{"compound": "ordered Ca0.5Sr0.5F2", "space_group": "R-3m, No. 166", "system": "(11-20) facet, 5.9 Å film", "method": "RPBE+D3", "ionization potential (IP) [eV]": 6.2}
{"compound": "BaPbH6", "space_group": "R-3m", "system": "(11-20) surface, 3.6 Å film", "method": "WC", "ionization potential (IP) [eV]": 4.4}
{"compound": "CaH4CdO4", "system": "neutral H vacancy (site 1 of 2) in a sheet, 20-atom cell", "method": "DFT-PBE", "remark": "doubtful", "ionization potential (IP) [eV]": 4.9}
{"compound": "3R-MoS2", "space_group": "R3m, No. 160", "system": "isolated sheet, 2 layers", "method": "PBE+D3(BJ)", "remark": "doubtful", "ionization potential (IP) [eV]": 5.3, "lab value": "MoS2 (2H monolayer, P63/mmc): ionisation energy = 6.02 eV (monolayer, UPS)"}
{"compound": "3C-SiC", "space_group": "F-43m, No. 216", "system": "(110) facet, 6.2 Å film, hydrogen-capped", "method": "optB88-vdW", "ionization potential (IP) [eV]": 5.4}
{"compound": "Hg3CdZn2Te6", "space_group": "Cm, No. 8", "system": "(010) facet, 20.1 Å film", "method": "DFT (LDA)", "ionization potential (IP) [eV]": 5.1}
{"compound": "vacancy-ordered double perovskite Cs2PtBr6", "space_group": "Fm-3m", "system": "(110) surface, 15.0 Å film", "method": "BLYP", "ionization potential (IP) [eV]": 6.1}
{"compound": "antifluorite Li2S", "system": "(110) facet, 4.0 Å film", "method": "rSCAN", "ionization potential (IP) [eV]": 5.5}
{"compound": "CsCl-type CsBr", "space_group": "Pm-3m, No. 221", "system": "(110) facet, 12.0 Å film", "method": "r²SCAN+D3(BJ)", "ionization potential (IP) [eV]": 5.5, "lab value": "CsBr (Pm-3m): ionisation energy = 7.29 eV (photoelectric threshold)"}
{"compound": "Sn2TiS6", "space_group": "C2/m, No. 12", "system": "isolated sheet, 2 layers", "method": "DFT (LDA)", "ionization potential (IP) [eV]": 6.5}
{"compound": "Sn2GeSeTe2", "space_group": "P3m1, No. 156", "system": "(11-20) facet, 8.7 Å film", "method": "DFT-PBEsol", "ionization potential (IP) [eV]": 4.7}
{"compound": "wurtzite AlN", "space_group": "P63mc", "system": "(10-10) surface, 10.8 Å film", "method": "PBEsol+D3(BJ)", "ionization potential (IP) [eV]": 5.7, "lab value": "AlN (P63mc): ionisation energy = 9.5 eV (air-exposed epitaxial film, unchanged after sputter and anneal, synchrotron ARUPS)"}